C8H5F (P21): theory against experiment

Volume: calculated: r²SCAN+rVV10 10.19 Å³/atom | measured: 10.87 Å³/atom (90 K, diffraction); 10.96 Å³/atom (90 K, diffraction)